When SnSi3Ge4 in Amm2 (+1.2% biaxial strain in the (001) plane) is calculated with DFT-HSE06, the calculated smallest direct gap is 0.672 eV. We ran HSE06@PBE on tetragonal C3Si in P-4m2 and found that its calculated smallest direct gap is 2.823 eV. When LuScSi2O7 in C2 (at 8 GPa) is calculated with r²SCANh, the calculated smallest direct gap is 6.516 eV. We ran DFT-PBEsol on anduoite (RuAs2) and found that its calculated smallest direct gap is 0.795 eV. We ran HSEsol on cubic CSiO4 in F-43m and found that its calculated smallest direct gap is 7.604 eV. We ran HSE06@PBE on ZrS2 in P21/c (+0.75% uniaxial strain along [001]) and found that its calculated smallest direct gap is 1.908 eV. We ran DFT-PBE on alpha-PbO2-type SnO2 in Pbcn (P = 8 GPa) and found that its calculated smallest direct gap is 1.437 eV. Experiment gives SnO2 (Pbcn) a band gap of 3.74 eV (film, optical transmission). We ran GW (G0W0 from PBE) on InAlN2 in P3m1 (-1.5% uniaxial strain along [0001]) and found that its calculated smallest direct gap is 1.525 eV. Experiment gives Al0.5In0.5N (alloy, wurtzite, P63mc) an optical gap of 2.56 eV (film, sputtered on sapphire, degenerate n-type 10^20-10^21 cm-3, Burstein-Moss shifted).